compound & space group & case & method & result & measured \\
\hline
MgB2SiO6 & R-3 & - & HSE06+BSE & lowest direct exciton binding energy 1.150 eV; optical gap (lowest bright exciton) 7.199 eV; index of refraction at 589 nm (excitons included) 1.792 & - \\
R-Nb2O5 & C2/m & +2% uniaxial strain along [010] & G0W0+BSE & lowest direct exciton binding energy 1.063 eV; index of refraction at 589 nm (excitons included) 2.260 & unstrained Nb2O5 (B, C2/c): refractive index = 2.64 (at 632.8 nm) \\
Rb2TlPO4 & Imm2 & - & HSE06+BSE & lowest direct exciton binding energy 1.013 eV; optical gap (lowest bright exciton) 4.182 eV; index of refraction at 589 nm (excitons included) 1.916 & - \\
α-CdSO4 & - & - & HSE06+BSE & lowest direct exciton binding energy 0.846 eV; index of refraction at 589 nm (excitons included) 1.758 & - \\
ordered Sr0.5Ca0.5SO4 & P-3m1 & - & HSE06+BSE & lowest direct exciton binding energy 1.148 eV; index of refraction at 589 nm (excitons included) 1.649 & - \\
AuPO4 & C2/c & - & HSE06+BSE & lowest direct exciton binding energy 1.847 eV; optical gap (lowest bright exciton) 2.836 eV & - \\
MgO (magnesium oxide) & P6_3/m & - & G0W0+BSE & lowest direct exciton binding energy 0.996 eV; index of refraction at 589 nm (excitons included) 1.596 & MgO (Fm-3m): exciton binding = 0.08 eV (by optical reflectance), refractive index = 1.732 (powder, at 589 nm, grain immersion) \\
CsH2PO3S & Cm & - & HSE06+BSE & lowest direct exciton binding energy 1.235 eV; optical gap (lowest bright exciton) 4.659 eV; index of refraction at 589 nm (excitons included) 1.777 & - \\
YCa2SbO6 & R3 & - & HSE06+BSE & lowest direct exciton binding energy 1.106 eV; optical gap (lowest bright exciton) 5.216 eV; index of refraction at 589 nm (excitons included) 1.959 & - \\
NaInH4 (sodium indium hydride) & Cmcm & - & HSE06+BSE & lowest direct exciton binding energy 1.006 eV; optical gap (lowest bright exciton) 4.589 eV; index of refraction at 589 nm (excitons included) 2.026 & - \\
vacancy-ordered double perovskite Cs2HfBr6 & - & - & HSE06+BSE & lowest direct exciton binding energy 1.749 eV; optical gap (lowest bright exciton) 3.236 eV; index of refraction at 589 nm (excitons included) 1.964 & - \\
Na2MgCl4 & Cmmm & - & HSE06+BSE & lowest direct exciton binding energy 0.941 eV; optical gap (lowest bright exciton) 5.732 eV; index of refraction at 589 nm (excitons included) 1.750 & Na2MgCl4 (Pbam): refractive index = 1.579 (at 589 nm, least principal value) \\